First-principles data

| formula | space group | case | method | result | lab value |
|---|---|---|---|---|---|
| zirconium chromium hydride ZrCr$_2$H | #12 | - | PBE | bulk modulus K 171 GPa | - |
| thallium praseodymium mercury telluride TlPrHgTe$_3$ | #62 | - | r2SCAN+rVV10 | E$_f$ -0.88 eV atom⁻¹ | - |
| AgC$_4$N$_3$ | #15 | - | r2SCAN+rVV10 | calculated E$_g$ (direct) 2.92 eV | - |
| Fe$_6$CoRh intermetallic | #139 | - | r2SCAN | site magnetic moment (max.) 3.00 Bohr magnetons; volume magnetization μ$_{0M}$ 2.34 T; absolute value of the spin polarization at E$_F$ 25 %; energy advantage of parallel spin alignment over the best alternative arrangement 270 meV per magnetic atom | - |
| potassium uranium oxide K$_2$U$_2$O$_7$ | #38 | without spin polarization | r2SCAN+U | E$_f$ -2.95 eV atom⁻¹ | K2U2O7 (R-3m): formation enthalpy = -3250.5 kJ/mol (298.15 K, solution calorimetry) |
| RbTiF4 | Pmma, no. 51 | - | r2SCAN+rVV10 | site magnetic moment (max.) 0.68 Bohr magnetons; volume magnetization μ$_{0M}$ 0.00 T; energy advantage of parallel spin alignment over the best alternative arrangement -29 meV per magnetic atom | - |
| LaMg$_3$ intermetallic | #225 | - | PBE | bulk modulus K 37 GPa | - |
| GaAl(BO3)2 | R-3 | - | HSE06 | magnetization M 0.00 μB per atom | - |
| nickel zirconium sulfide Ni$_3$ZrS$_4$ | #223 | - | r2SCAN | E$_f$ -0.77 eV atom⁻¹ | - |
| wurtzite GaN | - | - | PBE | bulk modulus K 173 GPa | bulk modulus = 187 GPa (wurtzite, high-pressure X-ray diffraction) |
| barium iron oxide BaFeO$_3$ | #140 | - | r2SCAN+U | cell volume per atom 12.5 Å^3/atom | BaFeO3 (R3m): volume = 13.08 Å³/atom (293 K, diffraction) |
| CaTiGeO$_5$ | #15 | - | r2SCAN | E$_f$ -2.86 eV atom⁻¹ | - |